Calculated properties

Within HSE06 with spin–orbit coupling, positive charge carriers (holes) in rhombohedral CCdN₂ (R3̄m, No. 166) is found to have a Seebeck coefficient at 600 K and a carrier concentration of 1e+18 cm⁻³ of 776 μV/K, a Seebeck coefficient at 600 K and a carrier concentration of 1e+19 cm⁻³ of 578 μV/K, a Seebeck coefficient at 600 K and a carrier concentration of 1e+20 cm⁻³ of 379 μV/K and a Seebeck coefficient at 600 K and a carrier concentration of 1e+21 cm⁻³ of 183 μV/K. orthorhombic Ge₂MgTe₃ (Immm, No. 71) was studied in r2SCAN+rVV10, where its formation energy per atom equals -0.3 eV per atom. Within r2SCAN meta-GGA, monoclinic Ag₂O₆TeZn₂ (C2/m, No. 12) is found to have a maximum polar-mode LO frequency ωLO of 691 1/cm. Electrons in HfCuGe (I4/mmm) was studied in r2SCAN with spin–orbit coupling (remark: The undoped crystal's own electrons and holes change the coefficient by 10 μV/K or more up to 10²¹ per cm³ at 300 K, up to 10²¹ at 600 K and up to 10²¹ at 900 K, and the second set's often at heavier doping and lower temperature too. Those values, of which some even have their sign reversed, hang on the overlap, and on giving electrons and holes the same relaxation time. HSE06 gives these bands no gap), where its Seebeck coefficient at 900 K and a carrier concentration of 1e+18 cm⁻³ equals 1 μV/K, its Seebeck coefficient at 900 K and a carrier concentration of 1e+19 cm⁻³ equals 1 μV/K, its Seebeck coefficient at 900 K and a carrier concentration of 1e+20 cm⁻³ equals 1 μV/K and its Seebeck coefficient at 900 K and a carrier concentration of 1e+21 cm⁻³ equals 2 μV/K. Within GGA-PBEsol, hexagonal Cu₄InMn (P6₃mc, No. 186) is found to have a minority-spin electron-phonon coupling constant λ of 0.089 and a λtr (minority spin) of 0.094. Within r2SCAN with spin–orbit coupling, n-type carriers in chalcopyrite P₂SiZn is found to have a Seebeck coefficient at 300 K and a carrier concentration of 1e+18 cm⁻³ of -449 μV/K, a Seebeck coefficient at 300 K and a carrier concentration of 1e+19 cm⁻³ of -266 μV/K, a Seebeck coefficient at 300 K and a carrier concentration of 1e+20 cm⁻³ of -126 μV/K and a Seebeck coefficient at 300 K and a carrier concentration of 1e+21 cm⁻³ of -35 μV/K. Within r2SCAN with spin–orbit coupling, positive charge carriers (holes) in orthorhombic CaCuSSe₂Y (Cmcm, No. 63) is found to have a Seebeck coefficient at 600 K and a carrier concentration of 1e+18 cm⁻³ of 635 μV/K, a Seebeck coefficient at 600 K and a carrier concentration of 1e+19 cm⁻³ of 439 μV/K, a Seebeck coefficient at 600 K and a carrier concentration of 1e+20 cm⁻³ of 253 μV/K and a Seebeck coefficient at 600 K and a carrier concentration of 1e+21 cm⁻³ of 110 μV/K. Within r2SCAN meta-GGA, tetragonal AsO₄Sm (I4₁/amd, No. 141) (remark: without LO-TO splitting) is found to have a highest-frequency Γ mode without LO–TO splitting of 877 1/cm. Experimentally, it has a highest zone-centre phonon of 879 cm⁻¹ (polarised Raman). Within r2SCAN meta-GGA, tetragonal B₂BaIr₂ (I4/mmm, No. 139) is found to have a median phonon energy weighted by contribution to the resistivity at 77 K of 12 meV. monoclinic F₅KLiY (P2₁/c, No. 14) was studied in r2SCAN meta-GGA, where its maximum polar-mode LO frequency ωLO equals 576 1/cm. Within r2SCAN and HSE06, Sr2CuSi2O7 (P-421m) is found to have a high-frequency dielectric constant ε∞ of 2.85, an ionic dielectric constant ε_ion of 5.89, a refractive index n of 1.69, a linear birefringence of 0.049, a normal-incidence reflectance below the band gap of 0.065 and an electronic dipole polarizability of 15.2 Å³ per formula unit. Within r2SCAN+U, rhombohedral Mn₃O₆W (R3, No. 146) (T/K = 300) is found to have a lattice thermal conductivity along the a axis of 3.6 W m⁻¹ K⁻¹, a b-direction phonon thermal conductivity kph of 3.6 W m⁻¹ K⁻¹ and a κph ∥ c of 3.3 W m⁻¹ K⁻¹. monoclinic MnO₄PRb (P2₁, No. 4) was studied in r2SCAN+U, where its computed Eg (nonpolar reference) equals 3.51 eV. Within r2SCAN meta-GGA, tetragonal Bi₂FLaO₄ (P4/mmm, No. 123) (remark: has imaginary modes) is found to have a high-frequency dielectric constant ε∞ of 4.89, a refractive index n of 2.21, a linear birefringence of 0.058, a normal-incidence reflectance below the band gap of 0.142, an electronic dipole polarizability of 17.9 Å³ per formula unit and a maximum polar-mode LO frequency ωLO of 539 1/cm. monoclinic Ba₂MnNbO₆ (C2/c, No. 15) (T/K = 600) was studied in r2SCAN+U, where its frequency below which phonons contribute 50% of κL equals 61 1/cm and its frequency below which phonons contribute 90% of κL equals 223 1/cm. Within r2SCAN meta-GGA, monoclinic GdO₂₄Y₁₅ (C2, No. 5) is found to have a one-dimensional rms displacement of Gd atoms at 0 K of 0.030 Å, a one-dimensional rms displacement of Y atoms at 0 K of 0.034 Å and a one-dimensional rms displacement of O atoms at 0 K of 0.055 Å. Positive charge carriers (holes) in monoclinic BaInO₅Ta (C2/c, No. 15) was studied in r2SCAN with spin–orbit coupling, where its highest power factor normalised by the relaxation time at 300 K equals 11 ×10¹⁰ W/(m K² s), its highest power factor normalised by the relaxation time at 600 K equals 17 ×10¹⁰ W/(m K² s) and its highest power factor normalised by the relaxation time at 900 K equals 19 ×10¹⁰ W/(m K² s). Within r2SCAN meta-GGA, orthorhombic Lu₂O₄Sr (Pnma, No. 62) (T/K = 600) is found to have a lattice thermal conductivity along the a axis of 2.2 W m⁻¹ K⁻¹, a b-direction phonon thermal conductivity kph of 4.8 W m⁻¹ K⁻¹ and a κph ∥ c of 2.1 W m⁻¹ K⁻¹. Within HSE06 with spin–orbit coupling, n-type carriers in trigonal AsO₆SrV (P3̄1c, No. 163) is found to have a Seebeck coefficient at 300 K and a carrier concentration of 1e+18 cm⁻³ of -609 μV/K, a Seebeck coefficient at 300 K and a carrier concentration of 1e+19 cm⁻³ of -410 μV/K, a Seebeck coefficient at 300 K and a carrier concentration of 1e+20 cm⁻³ of -214 μV/K and a Seebeck coefficient at 300 K and a carrier concentration of 1e+21 cm⁻³ of -46 μV/K. BaCuTeO6 (P312) was studied in r2SCAN and HSE06, where its largest squared electromechanical coupling factor for thickness-shear vibration equals 4.2 %, its maximum effective transverse piezoelectric coefficient e31,f equals 0.71 C m⁻² and its highest piezoelectric harvester figure of merit equals 3.8 GPa. Within r2SCAN+U, rhombohedral B₂CoO₆Sn (R3̄, No. 148) is found to have a NN B–O separation of 1.38 Å, a NN Sn–O separation of 2.07 Å and a NN Co–O separation of 2.13 Å. SrNi2F8 (C2) (at 600 K) was studied in r2SCAN+U, where its lattice thermal conductivity (kL) equals 1.3 W m⁻¹ K⁻¹, its kL (no isotope scattering) equals 1.3 W m⁻¹ K⁻¹, its κ_lat (grain size 100 nm) equals 1.2 W m⁻¹ K⁻¹, its lattice thermal diffusivity equals 0.42 mm²/s, its constant-volume heat capacity equals 3.07 MJ/(m³ K) and its heat-capacity-weighted mean anharmonic linewidth relative to frequency (%) equals 7.5. hexagonal perovskite H₃MgRb (P6₃/mmc, No. 194) (T/K = 300) was studied in r2SCAN meta-GGA, where its frequency ω at which the normalized cumulative κL of 100 nm grains reaches 50% equals 57 1/cm and its frequency ω at which the normalized cumulative κL of 100 nm grains reaches 90% equals 199 1/cm. tetragonal CuORb (I4/mmm, No. 139) was studied in r2SCAN meta-GGA, where its εs equals 6.